Formula, Space group, System, Functional, Remark, Result, measured
In5GaAs5Sb, P3m1, "neutral Ga vacancy, relative to the pure elements, supercell of 48 atoms", SevenNet-l3i5 (machine-learned potential), -, E_form 2.0 eV, -
(11-20)-oriented InGaNSb surface, P3m1, t_film = 5.8 Å, LDA, doubtful, electronic density of states near the Fermi level (within about 0.2 eV) 0.080 states/eV per atom, -
zinc-blende AlP, F-43m, -, PBEsol, -, calculated bandgap 1.4 eV, "band gap = 2.43 eV (zincblende, 300 K, indirect)"
Ti3C2Ge, P63/mmc, -, r2SCAN, -, cell parameter a 3.093 Å; unit-cell parameter c 17.82 Å, "a = 3.09, c = 17.76 Å"
GaAl, C2/m, "(100) surface, 18.9 Å film", r2SCAN, doubtful: it includes the strain energy of another functional's geometry, γ_surf 0.7 J/m^2, -
(110)-oriented cubic InN surface, -, t_film = 8.9 Å, LDA, -, calculated bandgap 0.4 eV, "bulk InN (zincblende, F-43m): band gap = 0.61 eV (direct)"
(100)-oriented ZrGa3 surface, I4/mmm, t_film = 7.8 Å, PBE, -, mean nearest-neighbour (NN) spacing 2.771 Å; slab thickness between the outermost nuclei 6.185 Å; smallest interatomic separation 2.749 Å, -
(110)-oriented chalcopyrite MgSiP2 surface, -, t_film = 12.2 Å, PBEsol, -, EA 4.3 eV, -
ZrTaNb4N6, Cm, -, r2SCAN, -, volume per atom 11 Å^3/atom, -
(110)-oriented ZrTaC2 surface, P4/mmm, t_film = 6.8 Å, PBE, -, electronic density of states near the Fermi level (within about 0.2 eV) 0.282 states/eV per atom, -
(10-10)-oriented PdNiSi surface, P-62m, t_film = 15.9 Å, r2SCAN, doubtful: it includes the strain energy of another functional's geometry, γ_surf 1.9 J/m^2, -
GeCr2SiSe6, R3, "two-dimensional (2D) nanosheet, 2-layer slab", HSEsol, doubtful, EA 4.7 eV, -
HfTi2Ta3N6, Pmm2, -, LDA, -, electronic density of states near the Fermi level (within about 0.4 eV) 0.420 states/eV per atom, -
In6Al2Sb5As3, C2, -, MACE-MPA-0 (machine-learned potential), -, B_0 45 GPa, -
Sb2Se2Te, R-3m, "two-dimensional (2D) nanosheet, 2-layer slab", PBE+D4, -, energy of cleavage 0.4 J/m^2, -
Ge7Sn, P3m1, "neutral Ge vacancy (site 3 of 7), 32-atom cell, Ge-rich growth conditions", PBEsol, doubtful, E_form 1.4 eV, -
Cd3SeS2, Imm2, "Te incorporated on the S sublattice, substitution level 1/10", r2SCAN, -, substitution energy 0.7 eV, -
stishovite (SiO2), P42/mnm, -, HSE06@PBE, -, calculated bandgap 7.5 eV, "optical gap = 8.75 eV (single crystal, 290 K, optical absorption threshold)"
wurtzite GaP, P63mc, "(11-20) surface, 7.7 Å film", RPBE+D3, -, ionization potential 5.4 eV, GaP (F-43m): ionisation energy = 6.01 eV
(0001)-oriented alpha-Ga2O3 surface, R-3c, t_film = 4.5 Å, PBE, -, EA 4.0 eV, Ga2O3 (β): electron affinity = 4 eV (bulk)
Sr3Ca4La, Im-3m, -, PBEsol, -, volume per atom 43 Å^3/atom, -
(11-20)-oriented InBPSb surface, P3m1, t_film = 7.8 Å, PBE0@PBE, -, calculated bandgap 2.0 eV, -
YSc2InN4, I-4m2, -, HSEsol, -, calculated bandgap 1.7 eV, -
ZnSe, -, "(11-20)-cut slab, thickness: approx. 8 Å", HSE06, -, ionization potential 6.5 eV, -